Computed values

| formula | symmetry | system | lab value | theory | remark | highest-frequency Γ mode without LO–TO splitting [1/cm] |
|---|---|---|---|---|---|---|
| Ti2Fe intermetallic | I4/mcm, No. 140 | - | - | GGA-PBEsol | without LO-TO splitting | 328 |
| NaCl-type sodium hydride | - | at 6 GPa | NaH (Fm-3m) at ambient pressure: highest zone-centre phonon = 500.3 cm⁻¹ (powder, zone-centre TO phonon) | PET-OMAD-S (machine-learned potential) | without LO-TO splitting | 599 |
| hcp Mg | P63/mmc | +1.5% biaxial strain in the (0001) plane | unstrained Mg (hcp, P63/mmc): highest zone-centre phonon = 7.23 THz (290 K, Γ3+ mode, from force-constant fit to measured phonon data) | EAM (force field) | without LO-TO splitting | 254 |
| HfZrBSi | P4/mmm, No. 123 | - | - | GGA-PBEsol | without LO-TO splitting | 451 |
| Al3PSb2 | I-4m2 | +2.25% shear strain between [001] and [100] | - | GGA-PBEsol | without LO-TO splitting | 380 |
| antifluorite lithia | - | - | highest zone-centre phonon = 520 cm⁻¹ (antifluorite, powder, Raman spectroscopy) | GGA-PBEsol | without LO-TO splitting | 539 |
| AuAgIn | F-43m | - | - | GGA-PBEsol | without LO-TO splitting | 142 |
| zinc-blende indium(III) phosphide | - | uniaxial [111] strain of -0.5% | unstrained InP (zinc blende (B3), F-43m): highest zone-centre phonon = 306.9 cm⁻¹ (confocal micro-Raman) | GGA-PBEsol | without LO-TO splitting | 298 |
| TaCoCuAl intermetallic | P4mm, No. 99 | - | - | GGA-PBEsol | without LO-TO splitting | 326 |
| Cu2O | Pn-3m | at 16 GPa | Cu2O (cuprite, Pn-3m) at ambient pressure: highest zone-centre phonon = 605 cm⁻¹ (single crystal, infrared reflectance with Kramers-Kronig transformation) | GGA-PBEsol | without LO-TO splitting | 766 |
| Cd2ZnTe3 (cadmium zinc telluride) | I-4m2, No. 119 | - | - | GGA-PBEsol | without LO-TO splitting | 173 |
| silver subfluoride (Ag2F) | - | uniaxial [1-100] strain of -1% | - | MACE-MPA-0 (machine-learned potential) | without LO-TO splitting | 246 |
| B1 potassium chloride | - | - | highest zone-centre phonon = 145.4 cm⁻¹ | GGA-PBEsol | without LO-TO splitting | 139 |
| TiSiC2 | P3m1, No. 156 | - | - | GGA-PBEsol | without LO-TO splitting | 721 |
| hexagonal lanthanum oxysulfide | - | at 8 GPa | - | GGA-PBEsol | without LO-TO splitting | 423 |
| LiH (lithium hydride) | Fm-3m, No. 225 | - | highest zone-centre phonon = 592.4 cm⁻¹ | PET-OMAD-S (machine-learned potential) | without LO-TO splitting | 541 |
| rock-salt PbSe | Fm-3m | - | zone-centre TO phonon = 44 cm⁻¹ (300 K) | GGA-PBE | without LO-TO splitting | 31 |
| β-Sn | I41/amd | at 2 GPa | Sn (beta-Sn, body-centred tetragonal, I41/amd) at ambient pressure: highest zone-centre phonon = 125.1 cm⁻¹ (300 K, Raman scattering) | GGA-PBEsol | without LO-TO splitting | 143 |
| TaNbC2 (tantalum niobium carbide) | P-6m2, No. 187 | - | - | GGA-PBEsol | without LO-TO splitting | 695 |
| InGaPAs | R3m, No. 160 | - | - | PET-OMAD-S (machine-learned potential) | without LO-TO splitting | 336 |
| GaAlN2 | P3m1 | +1% biaxial strain in the (0001) plane | - | GGA-PBEsol | without LO-TO splitting | 692 |
| AlBP2 | R3m | - | - | GGA-PBEsol | without LO-TO splitting | 706 |
| TiPtSi | F-43m | - | - | GGA-PBEsol | without LO-TO splitting | 295 |
| Ti2RuCu intermetallic | P4/mmm, No. 123 | - | - | GGA-PBEsol | without LO-TO splitting | 321 |